Ti2VTa2C5 in R-3m was studied in GGA-PBEsol, where its lattice constant a equals 3.063 Å and its lattice constant c equals 37.29 Å.
A sheet of orthorhombic Sb2Se3 in Pnma (2 layers) was studied in r2SCAN+D3(BJ), where its ionization potential equals 5.18 eV. Experiment gives Sb2Se3 (orthorhombic, Pbnm setting, Pnma) an ionisation energy of 5.13 eV ((100) face, XPS valence band edge and secondary electron cut-off).
Ni substituting for Si in WGeSi in I4mm (1 in 9) was studied in GGA-PBEsol, where its substitution energy equals 1.17 eV.
Within GGA-PBEsol, a (10-10)-cut slab of GaAl5N6 (thickness ≈ 9 Å, indexed as {11-20} in the underlying hexagonal cell) is found to have an ionization potential of 5.89 eV.
Within PET-OMat-S (machine-learned potential), the (111) surface of diamond-cubic Ge in Fd-3m (13.0 Å film, hydrogen-capped) is found to have a surface energy relative to the bulk and H2 molecules of 0.219 J/m².
A (110)-cut slab of KCl (~9 Å thick, outermost K replaced by Cs) was studied in GGA-PBEsol, where its electron affinity equals 0.87 eV.
A (001)-oriented surface of NbW in P2_1/m (slab thickness = 5.3 Å) was studied in GGA-PBE, where its mean distance to the nearest neighbour equals 2.554 Å, its distance between the film's outermost nuclei equals 3.671 Å and its shortest distance between two atoms equals 2.554 Å.
Within AM05, the (110) surface of TiSnTe4 in Imma (8.5 Å film) (remark: doubtful: it includes the strain energy of another functional's geometry) is found to have a surface energy of 0.23 J/m².
Within GGA-PBE, a (10-10)-oriented surface of anti-NiAs-type NbN (slab thickness = 10.2 Å) (remark: doubtful: it includes the strain energy of another functional's geometry) is found to have a surface energy of 2.23 J/m².
Within r2SCAN+rVV10, Cr incorporated on the W sublattice (Cr_{W}) (next to 4 S and 2 Se) in ordered WS1.5Se0.5 in C2/m (1 out of 8) (remark: doubtful) is found to have a theoretical widest gap near the Fermi level of 0.664 eV and a theoretical gap between filled and empty levels of 0.664 eV.
Within GGA-PBEsol, a neutral Cu-on-Al antisite (next to 8 Al and 4 Cu) in Al2Cu in Pmmm (36-atom cell) is found to have a mean outward shift of the defect site's first shell of neighbours of -0.046 Å and a largest shift of a host atom of 0.120 Å.
Within LDA, a nanosheet of ordered Sn0.5Ge0.5BiSbSe4 is found to have an energy of formation of -0.23 eV per atom.
A (110)-oriented surface of rutile SnO2 (slab thickness = 6.7 Å) was studied in GGA-PBEsol, where its surface energy equals 1.04 J/m².
Within GGA-PBEsol, a (001)-oriented surface of C54-TiSi2 (slab thickness = 10.6 Å) is found to have a work function of 3.78 eV. In the lab, TiSi2 (Fddd) shows a work function of 3.95 eV.
A (110)-oriented surface of HfMoN2O2 in C2/m (slab thickness = 11.2 Å) was studied in GGA-PBEsol (remark: doubtful: the cells may differ in a second way, such as a distortion that only some of them made, so their differences needn't come from the stated change), where its surface energy equals 0.59 J/m².
Within GGA-PBE, Mg incorporated on the Si sublattice (Mg_{Si}) (site 6 of 8) in SnSi2 in P3m1 (1 out of 32) (remark: doubtful: it includes the strain energy of another functional's geometry) is found to have a substitution energy of 0.88 eV.